How well do first-principles methods describe D019 Fe3Ge?

### Lattice constant a
| source | value | notes |
|---|---|---|
| r²SCAN | 5.17 Å | calculated |
| GGA-PBE | 5.147 Å | calculated |
| GGA-PBEsol | 5.058 Å | calculated |
| expt. | 5.169 Å | diffraction |
| expt. | 5.174 Å | DO19 (Ni3Sn type), powder, X-ray diffraction |
| expt. | 5.19 Å | hexagonal D0_19 (ε) |

### Lattice constant c
| source | value | notes |
|---|---|---|
| GGA-PBE | 4.228 Å | calculated |
| GGA-PBEsol | 4.145 Å | calculated |
| r²SCAN | 4.23 Å | calculated |
| expt. | 4.222 Å | diffraction |
| expt. | 4.22 Å | hexagonal D0_19 (ε) |
| expt. | 4.226 Å | - |

### Net moment
| source | value | notes |
|---|---|---|
| r2SCAN-L | 1.637 μB/atom | calculated |
| optPBE-vdW | 1.543 μB/atom | calculated |
| GGA-PBE | 1.603 μB/atom | calculated |
| GGA-PBEsol | 1.549 μB/atom | calculated |
| HSE | 2.015 μB/atom | calculated |
| TASK | 2.014 μB/atom | calculated |
| DFT-LDA | 1.425 μB/atom | calculated |
| MS2 | 1.639 μB/atom | calculated |
| PW91 | 1.545 μB/atom | calculated |
| r2SCAN+SOC | 1.822 μB/atom | calculated |
| BEEF-vdW | 1.643 μB/atom | calculated |
| optB86b-vdW | 1.542 μB/atom | calculated |
| r²SCAN | 1.91 μB/atom | calculated |
| revTPSS | 1.618 μB/atom | calculated |
| expt. | 1.64 μB/atom | give or take 0.09, at 5 K, by vibrating-sample magnetometry, on a polycrystal |
| expt. | 1.65 μB | saturation moment per atom, ε (hexagonal) |
| expt. | 1.637 μB | saturation moment per atom, hexagonal DO19, 5 K, VSM magnetometry |

### Volume
| source | value | notes |
|---|---|---|
| PET-OMat-S (machine-learned potential) | 11.95 Å³/atom | calculated |
| GGA-PBEsol | 11.48 Å³/atom | calculated |
| CHGNet 0.3.0 (machine-learned potential) | 11.94 Å³/atom | calculated |
| MS2 | 11.7 Å³/atom | calculated |
| MACE-MPA-0 (machine-learned potential) | 12.08 Å³/atom | calculated |
| SevenNet-0 (machine-learned potential) | 12.02 Å³/atom | calculated |
| DFT-LDA | 10.8 Å³/atom | calculated |
| BEEF-vdW | 12.16 Å³/atom | calculated |
| GGA-PBE | 12.04 Å³/atom | calculated |
| HSE | 13.15 Å³/atom | calculated |
| r²SCAN | 12.26 Å³/atom | calculated |
| expt. | 12.21 Å³/atom | diffraction |